{"formula": "BiAlO₃", "sg": "I4/m, tetragonal", "xc": "r²SCAN+rVV10", "average surface energy of the equilibrium crystal shape [J m⁻²]": 1.10, "percentage of total facet area from the dominant form in the equilibrium morphology [%]": 49, "flatness of the equilibrium crystal shape": 1, "elongation of the equilibrium crystal shape": 1.26, "sphericity (Wulff construction)": 0.92, "5 nm particle formation energy [eV atom⁻¹]": -2.240}
{"formula": "Lu2Hf3N6", "sg": "C2/m", "xc": "r²SCAN", "heat of formation [eV atom⁻¹]": -1.9}
{"formula": "Ni(NO3)2", "sg": "P21/c", "xc": "r²SCAN+U+rVV10", "theoretical energy gap [eV]": 3.2}
{"formula": "HgFe₂O₄", "sg": "Fd-3m, cubic", "xc": "r²SCAN+U", "largest atomic magnetic moment [μB]": 4.01, "magnetic polarization J [T]": 0.00, "energy gain of the FM state over the most stable alternative spin configuration [meV per magnetic atom]": -29}
{"formula": "Zr₅RuSb₂", "sg": "I4/mcm, tetragonal", "xc": "r²SCAN", "heat of formation [eV atom⁻¹]": -0.7}
{"formula": "Cu₂SiS₃", "sg": "C2, monoclinic", "xc": "r²SCAN", "total magnetic moment per atom [Bohr magnetons per atom]": 0.0}
{"formula": "V₄Mn₅Co", "sg": "P4/m, tetragonal", "xc": "r²SCAN", "volume per atom [Å^3/atom]": 13}
{"formula": "Li₂₉MgZnO(CN₂)₁₅(NH₂)", "sg": "Cm, monoclinic", "xc": "HSE", "theoretical energy gap [eV]": 4.9}
{"formula": "Cu₁₁O₁₂", "sg": "C2/m, monoclinic", "xc": "r²SCAN+U+rVV10", "remark": "the magnetic order is undecided", "total magnetic moment per atom [Bohr magnetons per atom]": 0.0}
{"formula": "Pt17Ge9", "sg": "Cm", "case": "neutral Pt vacancy", "xc": "r²SCAN", "net moment change per monovacancy (ΔM_vac) [μB]": 0.00}
{"formula": "NiIn₈Te₆", "sg": "Fm-3m, cubic", "xc": "r²SCAN", "total magnetic moment per atom [Bohr magnetons per atom]": 0.0}
{"formula": "TiNb3Re2B4", "sg": "Cmcm", "xc": "r²SCAN", "total magnetic moment per atom [Bohr magnetons per atom]": 0.0}
{"formula": "BiNb₂S₄ (001) surface", "sg": "C2/m, monoclinic", "xc": "r²SCAN+rVV10", "specific surface energy [J m⁻²]": 0.2}
{"formula": "K₄Sc₂S₅", "sg": "P2₁/c, monoclinic", "xc": "r²SCAN+rVV10", "incompressibility [GPa]": 35}
{"formula": "Ba₉W₇O₂₇", "sg": "R-3m, rhombohedral", "xc": "r²SCAN", "volume per atom [Å^3/atom]": 14}
{"formula": "LuYCu₂O₄", "sg": "R-3m, rhombohedral", "xc": "optB86b-vdW", "calculated density [g/cm3]": 6.30, "energy relative to competing phases [meV per atom]": 19}
{"formula": "K₃LiMo₆Se₈", "sg": "P-1, triclinic", "xc": "r²SCANh", "volume per atom [Å^3/atom]": 23}
{"formula": "NaScSiO4", "sg": "Pnma", "xc": "r²SCAN", "heat of formation [eV atom⁻¹]": -3.2}
{"formula": "CdZnBe₃S₅", "sg": "P2₁, monoclinic", "xc": "r²SCAN+rVV10", "calculated density [g/cm3]": 3.56, "energy relative to competing phases [meV per atom]": 30, "cohesive energy of the solid [eV atom⁻¹]": 4.07}
{"formula": "MgNi₂Ga", "sg": "Fm-3m, cubic", "xc": "r²SCAN", "theoretical energy gap [eV]": 0.0}
{"formula": "VS", "sg": "P63/mmc", "case": "start: r²SCAN", "xc": "DFT (r²SCAN)", "r2SCAN mean-field band gap underlying one-shot GW [eV]": 1.23}
{"formula": "CaBiO(CO₃)F", "sg": "C2/m, monoclinic", "xc": "r²SCAN", "heat of formation [eV atom⁻¹]": -2.2}
{"formula": "β-GaAlO₃", "xc": "HSE06 with spin-orbit coupling", "theoretical energy gap [eV]": 5.1, "experiment": "GaAlO3 (alloy, R-3c): band gap 6.45 eV (film, XPS energy-loss onset)"}
{"formula": "Hf₃S (010) surface", "sg": "Cmcm, orthorhombic", "xc": "BEEF-vdW, on RPBE's structures", "BEEF-vdW hydrogen adsorption energy E_ads [eV]": -1.09}